r2SCAN+D3(BJ) predicts that niobium diphosphide [C2/m, #12] (-0.5% biaxial strain in the (001) plane) has an atomic volume of 15.7 Å³ per atom.
DFT-r2SCAN predicts that AgGa2NaS4 [I-4, #82] has an atomic volume of 22.2 Å³ per atom.
r2SCAN+SOC predicts that Ge2Sn [Imm2, #44] has an atomic volume of 26.7 Å³ per atom.
PET-OMAD-S (machine-learned potential) gives TaW [Cmmm, #65] an atomic volume of 16.5 Å³ per atom.
OFR2 gives WAl5 [R32] (+2.4% uniaxial strain along [1-100]) an atomic volume of 15.2 Å³ per atom.
rSCAN predicts that Cl4CsMgRb [I4mm, #107] has an atomic volume of 30.1 Å³ per atom.
BEEF-vdW gives LaNPt [P42/mmc, #131] an atomic volume of 18.8 Å³ per atom.
PET-OMAD-S (machine-learned potential) predicts that Pb2SSe [R-3m, #166] has an atomic volume of 27.1 Å³ per atom.
r2SCAN+SOC predicts that Na2AcYS4 [P2/m] has an atomic volume of 25.1 Å³ per atom.
PET-OMat-S (machine-learned potential) predicts that Cs2RuClBr5 [I4mm] has an atomic volume of 36.3 Å³ per atom.
DFT-PBEsol predicts that AgAu2TeSe3I [Cm] (+1.5% uniaxial strain along [001]) has an atomic volume of 27.0 Å³ per atom.
In experiments on BaCu3O4 (Cmmm), the volume is 14.97 Å³/atom (diffraction). DFT-PBEsol predicts that BaCu3O4 [Cmmm] has an atomic volume of 14.7 Å³ per atom.
DFT-PBEsol gives BCaN3Sr2 [P4/mmm, #123] an atomic volume of 16.2 Å³ per atom.
r2SCAN+D3(BJ)-ATM predicts that Cd3Zn3S2Se4 [P3m1] (-1.6% uniaxial strain along [1-100]) has an atomic volume of 24.1 Å³ per atom.
PET-OMat-S (machine-learned potential) predicts that Cd3GaIn2P3Se3 [Cm, #8] (+1.6% biaxial strain in the (010) plane) has an atomic volume of 27.5 Å³ per atom.
DFT-PBEsol predicts that CsLiZnS2 [I-4m2] has an atomic volume of 22.2 Å³ per atom.
DFT (LDA) predicts that Mo3Zn [Pm-3n, #223] has an atomic volume of 14.4 Å³ per atom.
DFT-PBEsol predicts that C3Ca3Se [P-6m2, #187] (+2% biaxial strain in the (0001) plane) has an atomic volume of 19.1 Å³ per atom.
Experiment gives unstrained C (Fd-3m) a volume of 5.67 Å³/atom (diffraction). DFT (LDA) gives diamond (carbon) (-1.2% biaxial strain in the (110) plane) an atomic volume of 5.4 Å³ per atom.
EAM (force field) predicts that Ag2Al2Mg [C2/m, #12] (+3.6% biaxial strain in the (001) plane) (remark: doubtful: it relaxed to a cell whose proportions differ from the given one's by over 8%) has an atomic volume of 19.0 Å³ per atom.
PET-OMAD-S (machine-learned potential) predicts that Ga2In5Sb7 [I-4m2, #119] has an atomic volume of 32.8 Å³ per atom.
MS0 gives SiC2P4 [Pn-3m] an atomic volume of 48.7 Å³ per atom.
DFT-HSE06 gives GeLaRh [P4/nmm, #129] an atomic volume of 22.4 Å³ per atom.
DFT (LDA) gives PtO2 [P63mc] (-1% biaxial strain in the (0001) plane) an atomic volume of 11.0 Å³ per atom.